Calculated properties

- F2 Mo1 O4 Sn1 (space group Pmmm): PET-OMAD-S (machine-learned potential) compression modulus 144 GPa
- cubic Cs3Sb (space group Fm-3m): PBE electron effective mass m* 0.15 m₀
- Al1 O8 Sc1 Ta2 (space group P2), +3% uniaxial deformation along [001]: PBEsol m_h* (harmonic average over directions) 1.918 m₀, strain energy per atom 7.529 meV per atom, σ (uniaxial, tension positive) 7.731 GPa
- O2 S1 Zn3 (space group Cmc2₁): HSE06@PBE (remark: doubtful: the step to a band edge, which was taken from another method's bands, may not hold here) calculated electronic band gap 2.66 eV
- Na4HgAs2 (space group R-3m): r2SCAN (remark: without LO-TO splitting) highest phonon wavenumber at q = 0 (without LO–TO splitting) 232 cm⁻¹
- Cu1 Si2 (space group I4/mcm): r2SCAN calculated electronic band gap 0.00 eV
- Al1 As1 Ga3 P3 (space group Amm2): PBE0@PBE calculated electronic band gap 2.71 eV
- C2 Nb1 Ta1 (space group P6̄m2), (0001) in-plane biaxial strain of +0.8%: revPBE cell volume per atom 13.5 A^3/atom
- Al3 Fe1 Ga1 Ni3 (space group P4mm): PBE enthalpy of formation -0.52 eV atom⁻¹
- BaTaO3 (space group Pm-3m), on the lattice of BaCeO3: PBEsol DOS near E_F (about ±0.2 eV) 0.334 states/eV per atom
- In5P3As2 (space group I-4m2): HSE06 calculated electronic band gap 0.74 eV; vs experiment: In5P3As2 (alloy, F-43m): band gap 0.93 eV (film, 4 K, photoluminescence)
- As1 Ge2 V1 (space group R3m): r²SCAN+rVV10 (remark: doubtful: it includes the strain energy of another functional's geometry) enthalpy of formation 0.12 eV atom⁻¹